Ga2AlSe3 (P-31m), compare: mixture; RPBE; volume in RPBE 32.70 Å³ per atom; formation energy in RPBE -0.622 eV per atom
Al2BeO6Si (Pna21), compare: mixture; RPBE; volume in RPBE 8.51 Å³ per atom; formation energy in RPBE -2.623 eV per atom
L21 Fe2GeTi, compare: mixture; RPBE; volume in RPBE 12.37 Å³ per atom; formation energy in RPBE -0.414 eV per atom
NiSbZr (Pnma), compare: mixture; RPBE; volume in RPBE 18.47 Å³ per atom; formation energy in RPBE -0.611 eV per atom
N12Ni11PoZr36 (Pmm2), compare: mixture; RPBE; volume in RPBE 16.86 Å³ per atom; formation energy in RPBE -0.872 eV per atom
B3C13K2 (P6/mmm), compare: mixture; RPBE; volume in RPBE 14.16 Å³ per atom; formation energy in RPBE -0.070 eV per atom
MgZrNi3ZnSb3 (Cm), compare: mixture; RPBE; volume in RPBE 19.26 Å³ per atom; formation energy in RPBE -0.441 eV per atom
Cr2SnF8 (P-1), compare: mixture; RPBE; volume in RPBE 16.60 Å³ per atom; formation energy in RPBE -2.482 eV per atom; largest moment on an atom in RPBE 2.38 μB
Lu15MgTi7SbO40 (P1), compare: mixture; RPBE; volume in RPBE 14.74 Å³ per atom; formation energy in RPBE -3.044 eV per atom
Ti4Fe5Sb4 (P-43m), compare: mixture; RPBE; volume in RPBE 16.79 Å³ per atom; formation energy in RPBE -0.302 eV per atom; largest moment on an atom in RPBE 2.01 μB
C9Cs4O6Zr12 (P-3), compare: mixture; RPBE; volume in RPBE 27.44 Å³ per atom; formation energy in RPBE -1.409 eV per atom
Ba8Hf3O24ScTa4 (Pm-3m), compare: mixture; RPBE; volume in RPBE 14.73 Å³ per atom; formation energy in RPBE -2.917 eV per atom
Fe3Ta (P63/mmc), compare: mixture; RPBE; volume in RPBE 13.17 Å³ per atom; formation energy in RPBE 0.020 eV per atom; largest moment on an atom in RPBE 1.90 μB
N19Ta20 (R-3m), compare: mixture; RPBE; volume in RPBE 11.27 Å³ per atom; formation energy in RPBE -0.923 eV per atom
Zr6Os4Hg3 (I4/mmm), compare: mixture; RPBE; volume in RPBE 19.97 Å³ per atom; formation energy in RPBE -0.294 eV per atom
Gd2Ge2O7 (Fd-3m), compare: structure; RPBE; volume in RPBE 12.03 Å³ per atom; formation energy in RPBE -2.329 eV per atom; largest moment on an atom in RPBE 6.76 μB; vs observed: Gd2Ge2O7 (P1): volume = 13.02 Å³/atom (diffraction)
CGaSnTi2 (R3m), compare: mixture; RPBE; volume in RPBE 16.58 Å³ per atom; formation energy in RPBE -0.537 eV per atom
PbGe24Si11O72 (P2), compare: mixture; RPBE; volume in RPBE 16.39 Å³ per atom; formation energy in RPBE -1.782 eV per atom
Sr16Hf15TeO48 (P1), compare: mixture; RPBE; volume in RPBE 14.41 Å³ per atom; formation energy in RPBE -3.045 eV per atom
PtTe (P63/mmc), compare: structure; RPBE; volume in RPBE 22.76 Å³ per atom; formation energy in RPBE -0.167 eV per atom; vs observed: volume = 19.93 Å³/atom (diffraction)
Mg2Sc (P-3m1), compare: mixture; RPBE; volume in RPBE 24.62 Å³ per atom; formation energy in RPBE -0.003 eV per atom; largest moment on an atom in RPBE 0.28 μB
Ge6NiSc2 (Cmmm), compare: mixture; RPBE; volume in RPBE 18.17 Å³ per atom; formation energy in RPBE -0.404 eV per atom
Ni2SnZr2 (P4/mbm), compare: mixture; RPBE; volume in RPBE 17.78 Å³ per atom; formation energy in RPBE -0.557 eV per atom; vs observed: volume = 17.05 Å³/atom (diffraction)
Ge7Ir2Pt (I4/mmm), compare: mixture; RPBE; volume in RPBE 17.83 Å³ per atom; formation energy in RPBE -0.198 eV per atom